First-principles data

compound  space group  case  functional  remark  result  experiment
HfSi5C6  #156  -  PBEsol  -  m_e* 0.93 mₑ  -
B2 NbRu  -  -  LDA  without LO-TO splitting  highest phonon wavenumber at q = 0 (without LO–TO splitting) 131 cm^-1  -
SrNiPO5  #5  -  r2SCAN  -  maximum local spin moment 1.840 μB  -
B2 AlRu  Pm-3m  on the lattice of TiRu  PBE  -  N(E) within ~0.2 eV of E_F 0.914 states/eV per atom; mean Fermi velocity ⟨v_F⟩ 4.931 10⁵ m/s; Hill-averaged shear modulus G_H 83.62 GPa; Young's modulus (Voigt–Reuss–Hill average) 209.9 GPa; elastic stiffness constant C11 234.6 GPa; elastic stiffness constant C12 97.31 GPa  unstrained AlRu (Pm-3m): shear modulus = 106 GPa (polycrystal, experimental column of Table 8); unstrained AlRu (B2, Pm-3m): Young's modulus = 267 GPa
W2MoO9  Cmmm  +1% biaxial strain in the (010) plane  PBE  -  distance from W to its farthest first-shell neighbor 1.936 Å; strain along the (010) plane normal -0.316 %  -
ordered Cs0.5Na0.5PbF3  #146  -  SevenNet-0 (machine-learned potential)  -  average volume per atom 20.8 Å^3/atom  -
SiSI2  #12  -  rev-vdW-DF2  -  mass density 4.075 g cm⁻³; mean NN distance 2.427 Å; b lattice parameter 3.593 Å; conventional unit-cell parameter β 120.7 °; average first-shell bond length around the S site 2.075 Å  -
CsRbMnHgF6  #131  -  LDA+U  -  magnetic moment per atom 0.50 Bohr magnetons per atom  -
CdHgSe2  P3m1  +1% biaxial strain in the (0001) plane  PBE  -  average volume per atom 30.7 Å^3/atom  -
Pb2InVO6  #25  biaxially strained by +2% in the (001) plane  rev-vdW-DF2  -  distance from O to its farthest first-shell neighbor 2.370 Å; strain along the (001) plane normal -3.448 %  -
ordered In0.5Ga0.5S  -  2D sheet, in the InGaSe2 lattice  HSE06@PBE  -  CBM depth below vacuum 4.90 eV  -
NiHgF3  Pm-3m  spins ferromagnetic  HSE06  -  magnetic moment per atom 0.54 Bohr magnetons per atom  -